Relaxed structures from a DFT study of B on Hf's site in HfS2 (P-3m1)

They can include metastable forms and reference structures, such as a clean host or a free molecule. Learned potentials proposed many of the starting structures, and made any amorphous part.

A periodic cell (BHf17S36, atomic moments summing to 0.6 μB), relaxed in r2SCAN+rVV10 with forces of up to 0.12 eV/Å left:
54
Lattice="10.8913 0 0 5.4457 9.4321 0 0 0 11.7602" pbc="T T T"
Hf 3.676 0.04 0.031
Hf 1.87 3.172 0.027
Hf 5.455 3.156 0.076
Hf 10.87 6.274 0.119
B 10.879 0.001 1.22
S 10.897 1.828 1.318
S 7.024 8.532 1.317
S 7.276 2.093 1.447
S 9.011 5.203 1.393
S 5.446 5.27 1.435
S 12.756 5.252 1.447
S 14.741 8.518 1.367
S 3.647 2.111 1.504
S 10.925 8.421 1.452
S 10.893 4.183 4.446
S 9.076 7.334 4.446
S 12.712 7.336 4.449
S 1.811 1.041 4.461
S 5.442 1.037 4.452
S 9.088 1.041 4.464
S 3.628 4.188 4.452
S 7.268 4.193 4.452
S 5.45 7.339 4.462
Hf 1.813 3.14 5.887
Hf 5.449 3.139 5.873
Hf 9.076 3.139 5.889
Hf 3.632 6.284 5.886
Hf 7.264 6.286 5.889
Hf 10.894 6.284 5.877
Hf 5.45 9.427 5.917
Hf 9.075 9.424 5.887
Hf 12.709 9.431 5.889
S 3.631 2.09 7.319
S 7.256 2.095 7.309
S 10.894 2.099 7.327
S 5.447 5.228 7.307
S 9.082 5.238 7.32
S 12.704 5.236 7.319
S 7.271 8.376 7.33
S 10.892 8.376 7.318
S 14.518 8.376 7.322
S 8.909 1.122 10.21
S 5.427 7.175 10.205
S 1.982 1.14 10.261
S 5.392 1.095 10.319
S 3.642 4.133 10.319
S 7.206 4.162 10.295
S 10.92 4.179 10.392
S 12.693 7.338 10.38
S 9.086 7.373 10.394
Hf 9.019 3.082 11.641
Hf 3.715 6.309 11.647
Hf 7.171 6.283 11.621
Hf 7.31 0.071 11.665

A periodic cell (BHf35S72, atomic moments summing to 0.7 μB), relaxed in r2SCAN+rVV10:
108
Lattice="10.8913 -6.2881 -5.8801 0 12.5762 -5.8801 10.8913 6.2881 5.8801" pbc="T T T"
B 10.893 6.291 -10.595
S 10.892 -2.099 -7.348
S 9.082 1.042 -7.294
S 12.702 1.042 -7.298
S 7.272 4.203 -7.305
S 10.89 4.195 -7.301
S 14.511 4.206 -7.313
S 9.075 7.34 -7.301
S 12.708 7.343 -7.301
S 5.438 7.352 -7.294
S 16.349 7.358 -7.292
S 3.62 10.488 -7.344
S 7.248 10.488 -7.295
S 10.892 10.471 -7.31
S 14.54 10.487 -7.292
S 18.162 10.488 -7.34
Hf 10.893 -0.049 -5.85
Hf 14.505 -0.008 -5.857
Hf 9.084 3.136 -5.869
Hf 12.703 3.136 -5.874
Hf 5.454 3.156 -5.882
Hf 7.253 6.306 -5.869
Hf 10.893 6.292 -5.858
Hf 14.533 6.304 -5.873
Hf 18.159 6.322 -5.851
Hf 9.063 9.438 -5.872
Hf 12.723 9.441 -5.872
Hf 5.399 9.464 -5.851
Hf 7.239 12.576 -5.855
Hf 7.284 -0.01 -5.848
Hf 3.627 6.321 -5.848
Hf 16.389 9.467 -5.84
Hf 14.551 12.573 -5.85
S 10.895 -4.441 -4.584
S 1.6 11.661 -4.575
S 20.192 11.662 -4.572
S 9.084 -1.13 -4.475
S 12.707 -1.131 -4.484
S 3.56 8.438 -4.475
S 18.224 8.431 -4.468
S 5.371 11.577 -4.482
S 16.412 11.575 -4.469
S 7.264 2.102 -4.435
S 10.895 2.082 -4.437
S 14.523 2.102 -4.444
S 5.448 5.249 -4.435
S 9.073 5.244 -4.438
S 12.713 5.244 -4.441
S 16.339 5.247 -4.442
S 7.246 8.401 -4.436
S 10.893 8.394 -4.44
S 14.539 8.399 -4.437
S 9.079 11.534 -4.445
S 12.708 11.534 -4.44
S 1.95 1.128 -1.608
S 19.83 1.132 -1.605
S 10.894 16.612 -1.6
S 5.505 1.075 -1.47
S 16.281 1.077 -1.463
S 3.68 4.237 -1.471
S 18.104 4.237 -1.461
S 9.07 13.569 -1.465
S 12.719 13.571 -1.464
S 9.072 1.039 -1.433
S 12.718 1.04 -1.43
S 7.273 4.205 -1.449
S 10.895 4.195 -1.446
S 14.514 4.205 -1.445
S 5.431 7.345 -1.433
S 9.075 7.346 -1.445
S 12.713 7.345 -1.442
S 16.354 7.346 -1.422
S 7.256 10.5 -1.43
S 10.895 10.475 -1.444
S 14.532 10.498 -1.423
Hf 3.566 0.089 -0.172
Hf 18.218 0.087 -0.168
Hf 1.858 3.05 -0.177
Hf 19.928 3.053 -0.172
Hf 9.181 15.738 -0.167
Hf 12.603 15.737 -0.164
Hf 10.895 0 -0.014
Hf 9.08 3.143 -0.014
Hf 12.707 3.143 -0.013
Hf 5.457 3.156 -0.022
Hf 16.328 3.153 -0.012
Hf 7.255 6.301 -0.014
Hf 10.893 6.295 -0.008
Hf 14.529 6.299 -0.008
Hf 5.442 9.443 -0.014
Hf 9.069 9.441 -0.012
Hf 12.715 9.441 -0.008
Hf 10.893 12.573 -0.015
S 3.621 2.097 1.371
S 7.261 2.114 1.431
S 10.893 2.095 1.416
S 14.523 2.112 1.438
S 18.166 2.095 1.379
S 5.455 5.24 1.43
S 9.075 5.245 1.411
S 12.707 5.245 1.415
S 16.331 5.239 1.438
S 7.256 8.395 1.418
S 10.892 8.39 1.415
S 14.526 8.392 1.426
S 9.089 11.53 1.436
S 12.697 11.531 1.438
S 10.891 14.69 1.381

A periodic cell (BHf17S36, atomic moments summing to 0.6 μB), relaxed in r2SCAN+rVV10 with forces of up to 0.13 eV/Å left:
54
Lattice="10.8913 0 0 5.4457 9.4321 0 0 0 11.7602" pbc="T T T"
Hf 5.427 3.186 0.025
Hf 3.61 0.037 0.078
Hf 1.885 3.246 0.115
Hf 9.077 3.121 0.17
B 1.05 0.625 0.505
S 14.677 8.774 0.808
S 5.376 5.38 1.327
S 9.013 5.226 1.441
S 12.788 5.385 1.385
S 7.105 8.543 1.387
S 11.073 1.954 1.5
S 7.18 2.065 1.465
S 3.705 2.164 1.518
S 10.85 8.33 1.502
S 5.433 1.021 4.441
S 9.065 1.022 4.43
S 3.61 4.171 4.446
S 7.245 4.166 4.441
S 10.874 4.164 4.439
S 5.423 7.322 4.425
S 9.052 7.315 4.437
S 12.7 7.318 4.437
S 1.794 1.025 4.456
Hf 5.428 3.115 5.87
Hf 9.059 3.112 5.872
Hf 12.689 3.12 5.88
Hf 3.623 6.269 5.875
Hf 7.232 6.271 5.866
Hf 10.873 6.268 5.867
Hf 9.059 9.409 5.873
Hf 12.697 9.414 5.87
Hf 16.315 9.403 5.878
S 3.612 2.07 7.312
S 7.246 2.07 7.314
S 10.87 2.065 7.32
S 5.431 5.205 7.294
S 9.053 5.218 7.296
S 12.691 5.224 7.302
S 7.244 8.364 7.303
S 10.88 8.363 7.297
S 14.499 8.362 7.311
S 5.508 7.116 10.069
S 12.551 7.327 10.234
S 5.338 1.129 10.289
S 3.595 4.131 10.268
S 9.079 7.399 10.338
S 7.369 4.078 10.368
S 10.862 4.102 10.417
S 1.635 1.005 10.565
S 9.235 0.581 10.834
Hf 3.677 6.351 11.442
Hf 7.175 6.319 11.577
Hf 6.975 0 11.714
Hf 10.855 6.262 11.749
